DFT results

tetragonal YSc₂InP [P4/mmm] | HISS | D(E) averaged from about 0.4 eV below to about 0.4 eV above E_F 0.383 states/eV per atom | maximum phonon frequency at Γ (simulation cell) 502.9 cm^-1
trigonal Ti₃S₂Se₄ [P3m1], +0.5% biaxial strain in the (0001) plane | LDA | D(E) averaged from about 0.2 eV below to about 0.2 eV above E_F 0.321 states/eV per atom | energy relative to the unstrained structure 0.430 meV/atom | mean biaxial stress (tension positive) 0.790 GPa
orthorhombic OsPSb [Pmn2₁], on the lattice of OsAsSb | PBEsol | theoretical smallest valence-to-conduction band gap at the same k-point 0.890 eV
AgAlSiS4 [I-4], +1% biaxial strain in the (001) plane, other dimensions held | r2SCAN | static dielectric constant κ 7
tetragonal Ta₃Pd₂ [I4/mmm], +1% biaxial strain in the (001) plane | PBEsol | average volume per atom 17 Å³ per atom
triclinic Cd₂MgZn₃Se₆ [P1] | PBEsol (remark: doubtful) | static dielectric constant κ 10
Zr3VO [Pm-3m] | BLYP | D(E) averaged from about 0.2 eV below to about 0.2 eV above E_F 0.947 states/eV per atom
monoclinic Rh₈CoNi [P2/m] | PET-OMat-S (machine-learned potential) | E_form 0.0 eV per atom
tetragonal Ca₂ZnPtN [P4/mmm] | r2SCAN | D(E) averaged from about 0.2 eV below to about 0.2 eV above E_F 0.421 states/eV per atom | Voigt–Reuss–Hill shear modulus 41.86 GPa | Young's modulus E in the Hill approximation 107.1 GPa | elastic modulus C11 140.6 GPa | elastic modulus C12 34.78 GPa | elastic modulus C13 52.70 GPa
triclinic AgAlSnTeS₃ [P1] | PBEsol (remark: doubtful) | average electronic part of the relative permittivity 8.265 | n_avg (long-wavelength limit, mean over directions) 2.875
monoclinic WAlO₄ [C2/m] | r2SCAN | E_form -2.7 eV per atom
La4N2S3 [C2/c], -1.5% uniaxial strain along [010] | r2SCAN | longest N–X distance (X = first-shell neighbor) 2.382 Å | mean transverse strain ε_trans 0.580 %
Al4AsP3 [Amm2] | r2SCAN0 | theoretical smallest valence-to-conduction band gap at the same k-point 3.024 eV
orthorhombic InAl₂NP₂ [Imm2] | PBEsol (remark: doubtful) | static dielectric constant κ 13
tetragonal ZrTiAg [I4mm], -1% uniaxial strain along [100] | r2SCAN | average volume per atom 19 Å³ per atom
tetragonal Zr₂TiSn [P4/mmm] | HSE06 (remark: doubtful: it includes the strain energy of another functional's geometry) | E_form -0.3 eV per atom
trigonal Li₆NI₃ [P3̄m1] | MACE-MPA-0 (machine-learned potential) | elastic modulus C44 19.32 GPa | Voigt-Reuss-Hill Poisson ratio ν_VRH 0.238 | longitudinal acoustic velocity (polycrystalline average) 3.747 km/s | transverse elastic wave velocity in the polycrystal 2.197 km/s | Debye temperature from elastic wave velocities 265.5 K
tetragonal Sc₄TiC₄ [I4/m] | r2SCAN | E_form -0.6 eV per atom
monoclinic AuInSe₄ [C2/m] | PBEsol | E_form -0.2 eV per atom
Ti7AlN2 [Fm-3m] | SevenNet-0 (machine-learned potential) | lowest Γ-point phonon frequency excluding acoustic modes (imaginary reported as negative) 70.90 cm^-1
orthorhombic La₂AlSi₂ [Immm] | PBEsol | Debye temperature from elastic wave velocities 353.7 K
tetragonal TaIrRhZn [I4̄m2], -0.75% uniaxial strain along [001] | PET-OMat-S (machine-learned potential) | lowest Γ-point phonon frequency excluding acoustic modes (imaginary reported as negative) 124.3 cm^-1
rhombohedral CuSiO₃ (copper metasilicate) [R3̄] | r2SCAN | D(E) averaged from about 0.2 eV below to about 0.2 eV above E_F 0.548 states/eV per atom | spin polarization near the Fermi level -100 % | maximum local spin moment 0.680 μ_B
L12 Ni₃Ge | PBEsol | lowest Γ-point phonon frequency excluding acoustic modes (imaginary reported as negative) 171.9 cm^-1
tetragonal NbCdGa₂ [P4/mmm] | MS2 | D(E) averaged from about 0.2 eV below to about 0.2 eV above E_F 0.584 states/eV per atom | mean Fermi speed 4.606 10⁵ m/s
tetragonal HfZr₂Ru₃ [P4/mmm], -4.5% uniaxial strain along [001], other dimensions held | MACE-MPA-0 (machine-learned potential) (remark: without LO-TO splitting) | highest Γ-point phonon frequency 269 cm^-1
rhombohedral Mg₂ScTaO₆ [R3], +0.75% biaxial strain in the (0001) plane | r2SCAN (remark: without LO-TO splitting) | highest Γ-point phonon frequency 783 cm^-1
monoclinic ordered K₀.₄Na₀.₆H [C2/m] | DD-RSH-CAM | theoretical electronic band gap 5.9 eV
trigonal Sn₃S₂Se₄ [P3m1] | r2SCAN-L | hole effective mass (harmonic mean over directions) 0.652 m0
1T-chromium ditelluride | rVV10 | calculated density 6.382 g/cm³ | average nearest-neighbour interatomic distance 2.724 Å | cell length a 3.864 Å | c 6.180 Å | mean distance d_avg of the 6 nearest atoms from the Cr site 2.724 Å; vs lab value: a = 3.796, c = 6.026 Å (1.6 K, neutron powder diffraction)
monoclinic Al₄N₂PSb [Pm], +0.5% uniaxial strain along [001] | r2SCAN | average volume per atom 16 Å³ per atom
KNaSbH [P3m1] | HISS | theoretical electronic band gap 1.7 eV